When AgNiAl2 [Pmma] is calculated with r²SCAN+rVV10 (remark: doubtful: it includes the strain energy of another functional's geometry), the formation energy per atom is -0.3 eV/atom.
We ran PBEsol on Ta2NbSbO10 [Pm] (+1.5% (010) biaxial strain) and found that its largest Nb–ligand distance in the first coordination shell is 2.077 angstrom and its perpendicular strain ε⊥ along the (010) normal is 0.393 %.
We ran PET-MAD-S 1.6+D3(BJ) (machine-learned potential) on TeAsBr [P3m1] and found that its C44 is 12.61 GPa and its isotropic Poisson ratio (VRH) is 0.231.
When V3Cr4 [R-3] (under uniaxial strain of +0.5% in the [0001] direction) is calculated with SG4, the density of electronic states g(E) within roughly 0.4 eV on either side of the Fermi level is 0.896 states/eV per atom.
When NiAgPd2Au2 [P3m1] is calculated with HSE06, the density of electronic states g(E) within roughly 0.2 eV on either side of the Fermi level is 0.201 states/eV per atom and the maximum atom-resolved spin moment is 1.021 μ_B.
We ran r2SCAN on Y3Pd3Zn2Cd [Amm2] and found that its atomic volume is 20 Å³ per atom.
When MnCr2SiSe6 [R3] (-1% (0001) biaxial strain) is calculated with PBEsol, the atomic volume is 19 Å³ per atom.
When Cs2Ca2H2Cl3F [Cmcm] is calculated with LDA (remark: doubtful: it includes the strain energy of another functional's geometry), the formation energy per atom is -2.0 eV/atom.
When La4GeAsTe2 [P2/m] is calculated with HSE06, the atomic volume is 32 Å³ per atom.
When Sc2BiSbS6 [Cm] is calculated with r²SCAN+D3(BJ), the mass density is 4.417 g cm⁻³, the average nearest-neighbour interatomic distance is 2.580 angstrom, the a is 18.39 angstrom, the lattice constant b is 3.816 angstrom, the lattice parameter c is 6.615 angstrom and the lattice angle β of the conventional cell is 96.93 °.
We ran HSE06 on Cs3SO4H [P-43m] (with the lattice vectors of Cs3SO4F) and found that its average nearest-neighbour interatomic distance is 2.145 angstrom and its average nearest-neighbor distance at the 6-coordinate H site is 2.982 angstrom.
When Ag6CdGe [P4/mmm] is calculated with PBEsol (remark: without LO-TO splitting), the ω_max(Γ) is 164 cm-1.
When In6MoO12 [R-3] is calculated with PET-OMat-S (machine-learned potential), the lowest ω_opt(Γ) (< 0 if imaginary) is 77.61 cm-1.
When Ti5Mo [P-3m1] is calculated with r2SCAN, the mass density is 5.594 g cm⁻³, the average nearest-neighbour interatomic distance is 2.732 angstrom, the a is 4.512 angstrom, the lattice parameter c is 5.645 angstrom and the average first-shell bond length around the Ti site is 2.939 angstrom.
When Cd4SnSiO8 [P3m1] is calculated with BLYP+D3, the calculated band gap is 0.6 eV.
We ran r2SCAN on NpPd2Si2 [I4/mmm] (+2.4% (110) biaxial strain) (remark: not the ground state) and found that its net magnetization is 0.8 μB/atom.
When Cd3Zn3Se5Te [P3m1] (+1.6% biaxial strain in the (0001) plane) is calculated with M05-2X, the calculated band gap is 3.8 eV.
We ran Stillinger-Weber (force field) on CdHgSTe [P3m1] and found that its atomic volume is 29 Å³ per atom.
When cubic perovskite PbSnO3 [Pm-3m] is calculated with PET-OMAD-S (machine-learned potential), the atomic volume is 14 Å³ per atom. As measured, PbSnO3 (Fd-3m) has a volume of 15.39 Å³/atom (diffraction).
We ran LDA on RhPt5 [Cmmm] and found that its calculated band gap is 0.0 eV.
When MgAg2SnS4 [I222] is calculated with HSE06, the calculated band gap is 2.2 eV.
When HfRh5 [Cmmm] (+3% (100) biaxial strain) is calculated with MS-PBEl, the calculated band gap is 0.0 eV.
When RbNCO [R3m] (with the lattice vectors of KNCO) is calculated with r2SCAN, the average nearest-neighbour interatomic distance is 1.593 angstrom and the average nearest-neighbor distance at the 6-coordinate Rb site is 2.805 angstrom.
We ran GW (G₀W₀@PBEsol) on GeSiO4 [Cmmm] and found that its calculated direct band gap is 5.571 eV.
We ran HSE06+D3 on AgNCO [P21/m] (at 4.5 GPa) and found that its calculated band gap is 4.6 eV.
We ran HSE06 on TiCrAl6 [P4/mmm] and found that its calculated band gap is 0.0 eV.
We ran r2SCAN on Cd6SnS3Se4 [Cm] (-2% (001) biaxial strain) and found that its a is 16.98 angstrom, its lattice constant b is 3.916 angstrom, its lattice parameter c is 9.904 angstrom, its mass density is 6.521 g cm⁻³, its average nearest-neighbour interatomic distance is 2.722 angstrom and its shortest bond length from Se to its first coordination sphere is 2.702 angstrom.
We ran optB86b-vdW on NiAgPd2In2 [P3m1] (-2% (11-20) biaxial strain) and found that its density of electronic states g(E) within roughly 0.2 eV on either side of the Fermi level is 0.433 states/eV per atom.
When AsSbSeTe2 [C2] is calculated with SevenNet-l3i5 (machine-learned potential) (remark: doubtful: it relaxed to a cell whose proportions differ from the given one's by over 8%; without LO-TO splitting), the ω_max(Γ) is 226 cm-1.
When Ca3TeO6 [R-3] is calculated with TASK, the hole effective mass (harmonic mean over directions) is 2.186 m0.
When AgCu4In3 [P3m1] is calculated with SCAN+rVV10 (remark: doubtful), the density of electronic states g(E) within roughly 0.2 eV on either side of the Fermi level is 0.311 states/eV per atom.
We ran r2SCAN on Cs2PbCrCl6 [Fm-3m] (magnetic ordering: ferromagnetic) and found that its calculated band gap is 0.0 eV.